compound  space group  system  theory  remark  result  lab value
Er10ZrCoNi7Bi11  P1  (001) surface  r2SCAN  on the first side of (001), with the saddle 0.02 eV below the gas  barrier to splitting gaseous CH4 in r2SCAN 0.00 eV  -
Zn2SiO4  I-42d, no. 122  -  r2SCAN  -  electrons' distance to the next band at their edge 3.92 eV; holes' least distance to the next band, among the states near their edge 0.03 eV; hole mass in the lightest direction 4.27 mₑ; hole mass in the heaviest direction 8.95 mₑ; distance from the holes' edge to the other spin's 0.00 eV; holes' distance to the next band at their edge 0.15 eV  -
AuAlTe2  I-42d  -  G0W0 with spin-orbit coupling  -  computed band gap 1.20 eV  -
MoReB4  P-6m2, no. 187  -  r2SCAN  -  density 9.71 g/cm³; energy above competing phases 57 meV/atom; cohesive energy 6.72 eV/atom; states at Fermi level 0.28 per eV per atom  -
Ta5V16S40  Pm  -  r2SCAN  -  magnetic moment 0.00 μB per atom  -
Ba3PbBi4O12  R-3, no. 148  -  r2SCAN  -  magnetic moment 0.00 μB per atom  -
TaS2Cl2  C2/m, no. 12  -  r²SCAN+D4  -  shear modulus 18 GPa; Young's modulus 44 GPa  -
Zr3GaO  Cmcm, no. 63  -  r2SCAN  -  bulk modulus 153 GPa  -
PdIr2O6  P42/mnm, no. 136  -  r2SCAN  the magnetic order is undecided  magnetic moment 0.11 μB per atom  -
(111)-oriented RuRh7As4 surface  P-43m, no. 215  slab: large  the study of adsorption in BEEF-vdW (on RPBE's structures)  -  spread of the adsorption energy of H over BEEF-vdW's ensemble 0.08 eV; spread of the adsorption energy of S over BEEF-vdW's ensemble 0.16 eV; spread of the adsorption energy of H less that of S over BEEF-vdW's ensemble 0.12 eV  -
DyUO4  I41/amd, no. 141  -  r2SCAN  4f moments left out  magnetic moment 0.17 μB per atom  -
FePt8  I4/mmm, no. 139  -  r2SCAN  -  density 19.86 g/cm³; energy above competing phases -17 meV/atom; cohesive energy 5.74 eV/atom; states at Fermi level 0.84 per eV per atom  -
CaSi2O5  P-1  -  r2SCAN  -  shear modulus 83 GPa; Young's modulus 208 GPa  -
In2GaAlAs4  R3m  (11-20) surface  r²SCAN+rVV10  -  surface energy 0.74 J/m²  -
V5Si16  C2, no. 5  -  r2SCAN  -  magnetic moment 0.00 μB per atom  -
NaLiHgSiS4  I-4  -  r²SCAN+rVV10  -  shear modulus 13 GPa; Young's modulus 36 GPa  -
Nb2WO8  Pmmn, no. 59  -  r²SCAN+rVV10  -  density 5.41 g/cm³; energy above competing phases 27 meV/atom; cohesive energy 6.75 eV/atom  -
Pd37Se30  Pm-3m  -  r2SCAN  -  formation energy -0.36 eV per atom  -
MnAl2GeN4  Pmn21  -  r2SCAN  -  formation energy -0.99 eV per atom  -
Zr3C2  Fddd, no. 70  -  r2SCAN  -  density 6.28 g/cm³; energy above competing phases -11 meV/atom; cohesive energy 7.35 eV/atom; states at Fermi level 0.29 per eV per atom  -
Sr2LaTaO6  P21/c, no. 14  -  r2SCAN  -  volume 15.1 Å³ per atom  -
Na2ZnNiO4  P2/c, no. 13  -  r²SCAN+U  -  shear modulus 74 GPa; Young's modulus 186 GPa  -
GaAlO3  Pna21, no. 33  -  HSE06  -  computed band gap 5.44 eV  GaAlO3 (alloy, R-3c): band gap = 6.45 eV (film, XPS energy-loss onset)
LiCuO2  I41/amd, no. 141  -  r²SCAN+U  -  mean surface energy of the equilibrium shape 0.54 J/m²; share of the equilibrium shape on its main form of face 69 %; elongation of the equilibrium shape 1  -
Gd2Ge2O7  P41212, no. 92  -  r2SCAN  -  formation energy -2.78 eV per atom  -
LaRuOsSi2  I-4m2, no. 119  -  PBEsol  -  magnetic moment 0.00 μB per atom  -
(010)-oriented wurtzite-stannite Ag2HgSnS4 surface  -  -  r²SCAN+rVV10  -  ionization energy 5.63 eV  -
CdSe2O5  P21/c, no. 14  -  r²SCAN+rVV10  -  formation energy -0.96 eV per atom  CdSe2O5 (phase not stated): formation enthalpy = -827.7 kJ/mol (298 K, approximate, derived from dissolution enthalpy, acid solution calorimetry)
Zr2GaSi3  Pmma  (112) surface  r2SCAN  -  surface energy 1.69 J/m²  -
Sr19SiO20  P21  -  r2SCAN  -  formation energy -2.89 eV per atom  -
(131)-oriented MnFeB surface  Fmmm, no. 69  -  r2SCAN  -  work function 4.48 eV  -
Ca2Si3O8  P21/c, no. 14  -  HSEsol  -  volume 13.6 Å³ per atom  -